Formula	Space group	Case	Theory	Theoretical bandgap energy [eV]	experiment
KNbSe₃	Cmc2₁	-	HSE06	0.19	-
KCaH₃	Pnma	-	HSE06	4.53	-
BeZnB₆	R3̄m	-	PBE	0.00	-
Pd₂TeO₆	P312	-	r²SCAN	0.83	-
Li₂SiTeO₆	R3	-	HSE06	5.60	-
CdHfTeO₆	R3	-	HSE06	4.14	-
Ba₂IrO₄	I4/mmm	-	HSE06	0.00	Ba2IrO4 (I4/mmm): band gap 0.11 eV (film, 295 K, optical absorption edge)
Co₄Fe₅Ge₃O₁₆	C2	-	HSE06	0.84	-
wurtzite beryllium monoxide	P6₃mc	start: r²SCAN	GW (G0W0 from r2SCAN)	11.18	band gap 10.4 eV
K₃AgO₂	P4₂/mcm	-	r²SCAN	2.20	-
CeRh₃	Pm3̄m	-	PBE	0.00	band gap 0 eV (a metal, no gap)
SrZnBiH	P6₃mc	-	HSE06	1.02	-